Ca2TaNbO7 in Cm
functional: DD-r2SCANH
calculated band gap E<sub>g</sub>: 7.51 eV

Mg<sub>6</sub>ZnO<sub>7</sub> in R-3m
functional: hybrid DFT (HSE06)
calculated band gap E<sub>g</sub>: 5.40 eV

Co5SbTe2 in I4/mmm
functional: hybrid DFT (HSE06)
calculated band gap E<sub>g</sub>: 0.00 eV

Ba2Au2Zn in Immm, on the lattice of Ba2Rh2Zn
functional: hybrid DFT (HSE06)
calculated band gap E<sub>g</sub>: 0.00 eV

RhPtAl<sub>2</sub> in Cmmm, with the lattice vectors of RhNiAl<sub>2</sub>
functional: HSE03
remark: doubtful: it relaxed to a cell whose proportions differ from the given one's by over 8%
calculated band gap E<sub>g</sub>: 0.00 eV

CrHfAs<sub>2</sub> in P-3m1, +2% biaxial strain parallel to (0001)
functional: SCAN
calculated band gap E<sub>g</sub>: 0.00 eV

BeCd<sub>2</sub>Te<sub>3</sub> in P3m1, with the lattice vectors of BeZn<sub>2</sub>Te<sub>3</sub>
functional: HISS+SOC
calculated band gap E<sub>g</sub>: 2.13 eV

Hf<sub>2</sub>MoIn in P4/mmm
functional: hybrid DFT (HSE06)
calculated band gap E<sub>g</sub>: 0.00 eV

CaScPt<sub>2</sub> in Amm2
functional: hybrid DFT (HSE06)
calculated band gap E<sub>g</sub>: 0.00 eV

Ti<sub>2</sub>ZrZn in P4mm
functional: DFT (r2SCAN)
calculated band gap E<sub>g</sub>: 0.00 eV

Ta<sub>10</sub>ZrV in C2/m
functional: AM05
calculated band gap E<sub>g</sub>: 0.00 eV

FeC<sub>2</sub>N<sub>2</sub>SeS in Cm
functional: DFT (LDA)
remark: not the ground state
calculated band gap E<sub>g</sub>: 0.00 eV

wurtzite beryllium sulfide in P6<sub>3</sub>mc, -1% biaxial strain parallel to (0001)
functional: hybrid DFT (HSE06)
calculated band gap E<sub>g</sub>: 4.54 eV
experiment: unstrained BeS (F-43m): band gap 5.5 eV

chalcopyrite magnesium silicon arsenide, -2% biaxial strain parallel to (110)
functional: sX-LDA
calculated band gap E<sub>g</sub>: 1.38 eV
experiment: unstrained MgSiAs2 (I-42d): band gap 1.83 eV

beta-beryllium oxide, -1.2% biaxial strain parallel to (001)
functional: hybrid DFT (HSE06)
calculated band gap E<sub>g</sub>: 9.25 eV
experiment: unstrained BeO (wurtzite, P63mc): band gap 10.6 eV

NaInSe<sub>2</sub> in P-3m1, -3% biaxial strain parallel to (0001)
functional: HISS
calculated band gap E<sub>g</sub>: 2.29 eV